formula; symmetry; system; method; result; measured
monoclinic ordered GaTe₀.₂₅Se₀.₅S₀.₂₅; Cm; +2.4% isotropic strain within the (001) plane; rev-vdW-DF2; "reciprocal of the direction-averaged inverse hole effective mass 0.319 mₑ; total energy per atom referenced to zero strain 5.844 meV/atom; average of the two in-plane principal stresses (tension taken as positive) 1.670 GPa"; -
orthorhombic AuBiH₄; Cmmm; at p = 4.5 GPa; LDA; average DOS within approximately ±0.2 eV of the Fermi level 0.222 states/eV per atom; -
monoclinic PdSeO₄; C2/c; strained +3.6% in shear between [100] and [010]; GGA-PBE; "reciprocal of the direction-averaged inverse hole effective mass 3.525 mₑ; total energy per atom referenced to zero strain 1.412 meV/atom; τ 0.731 GPa"; -
rhombohedral GaBP₂; R3m; -; LDA; electron effective mass m* 0.32 mₑ; -
fluorite-type SnO₂; Fm3̄m; -; SevenNet-0 (machine-learned potential); atomic volume 11.4 Å³ per atom; SnO2 (P42/mnm): volume 11.92 Å³/atom (diffraction)
trigonal BaMg₂P₂; P3̄m1; ε_biax = +2.25% in the (0001) plane, all other strains zero; GW (G0W0@PBEsol); calculated lowest direct bandgap 2.592 eV; -
rhombohedral ordered Rb₀.₅Li₀.₅TaO₃; R3m; -; HSE06@PBE; calculated lowest direct bandgap 4.468 eV; -
rhombohedral Sn₃Ge₂C₉; R3m; at p = 0.5 GPa; rev-vdW-DF2; ΔV/V_0 -0.462 %; -